Simulation summary

With DFT (PBEsol), we obtain for PbBePSb in Cc a N(E) within ~0.2 eV of EF of 0.121 states/eV per atom, a G_Hill of 29.86 GPa, a VRH Young's modulus of 76.19 GPa, a VRH Poisson's ratio of 0.276, an aggregate compressional wave velocity VP of 3.904 km/s and a polycrystalline shear wave velocity of 2.172 km/s.

With PET-OMat-S (machine-learned potential), we obtain for B2 AlIr (under biaxial strain of -0.75% in the (111) plane) an energy relative to the unstrained structure of 2.143 meV per atom and a mean in-plane stress (negative in compression) of -3.381 GPa.

Calculations on Ni4CuCo3 in Cm (under biaxial strain of -1.5% in the (001) plane) with EAM (force field) yield an energy relative to the unstrained structure of 5.428 meV per atom and a mean in-plane stress (negative in compression) of -5.342 GPa.

With HSE06 hybrid DFT, we obtain for thortveitite-type zinc pyrovanadate (remark: doubtful: the cells may differ in a second way, such as a distortion that only some of them made, so their differences needn't come from the stated change) an electron effective mass m* of 1.31 m₀.

Calculations on Pb3CdSnTe5 in R3m (+1.6% biaxial strain in the (0001) plane) with r2SCAN meta-GGA yield a strain perpendicular to the (0001) plane of -1.651 %.

With DFT (PBEsol), we obtain for CuPt4Ni4 in I4/mmm a length of lattice vector a of 7.914 Å, a unit cell dimension c of 3.668 Å, a theoretical density of 15.59 g cm⁻³, a ⟨dNN⟩ of 2.562 Å, a distance from copper to the closest atom in its first coordination shell of 2.619 Å and a maximum first-shell Cu–neighbour separation r_max of 2.707 Å.

Calculations on Sn2Cu2Te3 in P21/c (pressure: 4 GPa) with HSE12 yield a N(E) within ~0.4 eV of EF of 0.188 states/eV per atom.

With rev-vdW-DF2, we obtain for FeScO3 in P4mm an atomic volume of 12.0 Å³ per atom.

With PET-OMat-S (machine-learned potential), we obtain for Mo2Ba6N6O in R-3 a lowest zone-center optical phonon frequency (negative if imaginary) of 53.22 cm-1.

Calculations on ZrO2 in Pca21 (+3% biaxial strain in the (010) plane) with HSE06 hybrid DFT yield an electron effective mass m* of 1.27 m₀.

Calculations on GaAlAu2Ti2 in P-4m2 with r2SCAN meta-GGA yield an atomic volume of 18.5 Å³ per atom.

With r2SCAN meta-GGA, we obtain for PbMnSr in P4/nmm (keeping the SrMnGe lattice) a N(E) within ~0.2 eV of EF of 0.536 states/eV per atom, a spin polarization near the Fermi level of -6.40 % and a largest local magnetic moment (spin contribution) of 3.652 Bohr magnetons.

Calculations on tin(II) bromide in P-3m1 (keeping the GeBr2 lattice) with BEEF-vdW yield a bulk modulus of 22 GPa.

With MACE-MPA-0 (machine-learned potential), we obtain for Ru3Cr5 in Cmmm (keeping the Cr5Fe3 lattice) a G_Hill of 73.98 GPa, a VRH Young's modulus of 206.1 GPa, a VRH Poisson's ratio of 0.393, an aggregate compressional wave velocity VP of 6.468 km/s, a polycrystalline shear wave velocity of 2.713 km/s and a Debye characteristic temperature from elastic data of 403.2 K.

With B3LYP, we obtain for wurtzite cadmium telluride (under biaxial strain of -1.6% in the (10-10) plane) a theoretical lowest direct bandgap of 1.689 eV. Measurements on CdTe (wurtzite, P63mc) find a band gap of 1.53 eV (nanostructure, micro-photoluminescence).

Calculations on strontium orthoplumbate in I4/mmm with DFT (PBEsol) yield an atomic volume of 16.2 Å³ per atom. Measurements on Sr2PbO4 (Pbam) find a volume of 15.47 Å³/atom (diffraction).